Compound	Space group	System	experimental value	Method	Remark	Result
Au-Sn-Bi compound AuSnBi	F-43m	(110)-oriented surface, t_film = 12.1 Å	-	HSE06	-	computed band gap Eg 0.00 eV
Hg-Mo-Ni-Ir compound HgMoNiIr	I4/mmm	-	-	PBEsol	-	longitudinal wave velocity of the polycrystalline aggregate 4.522 km/s; polycrystalline shear wave velocity 2.258 km/s; Debye temperature from elastic wave velocities 307.0 K
indium aluminum selenide (InAlSe3)	-	neutral missing selenium atom (VSe) (next to 3 Al) in a sheet, 45-atom host supercell	-	r2SCAN	doubtful	ionization potential 6.54 eV
In3NP2	Cm	C substituting for N (site 2 of 2), 1 in 6	-	r2SCAN	-	substitution energy E_sub 2.23 eV
Cr2As	P4/nmm	(100) surface, 8.7 Å film	-	LDA	doubtful	electron work function 4.61 eV
HfMnO4	P2/c	neutral Mn vacancy, 24-atom cell	-	revTPSS	not the ground state; doubtful	M_tot per cell 5 μB; largest atomic spin magnetic moment 2.479 μB
MnTi2O4	I41/amd	-	-	r2SCAN	-	density of states N(E) averaged over approximately EF ± 0.4 eV 0.612 states/eV per atom; spin polarization near the Fermi level 19.25 %; largest atomic spin magnetic moment 4.340 μB
Ba-In-Al-Ga compound BaIn6AlGa	P4mm	-	-	MS-B86bl	doubtful: the cell and its end members may not have kept one structure	BaIn6Ga2–BaIn6Al2 mixing energy (P4/mmm endmembers as reference) 3.316 meV per atom
MgCdHg6S8	P-42m	Se substituting for S (next to 1 Cd and 3 Hg), 1 in 16	-	r2SCAN	-	unit-cell parameter a 5.906 Å; lattice constant c 11.79 Å; avg. dopant–NN distance (4 neighbors) 2.651 Å; relative change in volume per atom 0.802 %
layered perovskite Rb2NiF4	-	neutral missing nickel atom (VNi), 28-atom host supercell	-	DD-RSH-CAM	doubtful	computed maximum gap around the Fermi energy 5.823 eV; computed gap between the highest occupied and lowest unoccupied levels 5.823 eV
hafnium zirconium niobium nitride (Hf2Zr2NbN5)	Imm2	-	-	PBEsol	-	atomic volume 11.4 Å^3/atom
K2Cu3Ge5O14	P-1	germanium-site lead (PbGe) (site 3 of 3), 1 out of 5	-	PBEsol+D3(BJ)	doubtful: it includes the strain energy of another functional's geometry	substitution energy E_sub 3.53 eV
Ga3As2N	Cmc21	-	-	PET-MAD-S 1.6 (machine-learned potential)	-	atomic volume 18.2 Å^3/atom
CuGaSiSe4	I-4	neutral lithium interstitial defect (Li_i), supercell size: 35 atoms, reference: pure elements	-	HSE06	doubtful: it includes the strain energy of another functional's geometry	energy of formation 0.11 eV
TaMoSi2C4	P3m1	molybdenum-site scandium (ScMo), 1 out of 4	-	SOGGA	-	density of states N(E) averaged over approximately EF ± 0.4 eV 0.356 states/eV per atom
SnZnGe2O6	R3	neutral O vacancy (2-fold site), 40-atom cell, from the pure elements	-	HSE06	doubtful: it includes the strain energy of another functional's geometry	energy of formation 1.73 eV
Li4SrAs2	R-3m	(11-20) surface, 4.4 Å film	-	HISS	-	computed Eg^dir 1.364 eV
yttrium platinum arsenide (YPt3As)	I4mm	(100)-oriented surface, t_film = 10.0 Å	-	LDA	-	density of states N(E) averaged over approximately EF ± 0.2 eV 0.637 states/eV per atom
CaMg8Cu4	C2/m	neutral Cu vacancy, 26-atom cell	-	PBEsol	-	density of states N(E) averaged over approximately EF ± 0.4 eV 0.457 states/eV per atom
Sc6Te5BrS6	P-1	far configuration	-	r2SCAN+D3(BJ)-ATM	doubtful: it includes the strain energy of another functional's geometry	pair binding energy (negative = bound) -0.038 eV
indium(II) sulfide	R-3m	-	InS (Pnnm): volume 23.29 Å³/atom (diffraction)	HSE06+D3	-	atomic volume 27.1 Å^3/atom
TaRhP	Pnma	(010) surface, 5.6 Å film	-	r2SCAN	-	nearest-neighbor distance averaged over all atoms 2.397 Å; vertical distance between the film's topmost and bottommost nuclei 3.977 Å; minimum nearest-neighbour distance 2.269 Å
PbBrI	R-3m	neutral bromine self-interstitial (Br_i), 24-atom host supercell	-	r2SCAN+D3(BJ)	-	max. displacement of host atoms 0.747 Å
lanthanum copper oxide (LaCuO3)	R-3c	-	-	PBEsol+DMFT	-	largest long-lived d-shell local moment in the paramagnetic state 0.112 μB; largest instantaneous d-shell moment m_inst 0.941 μB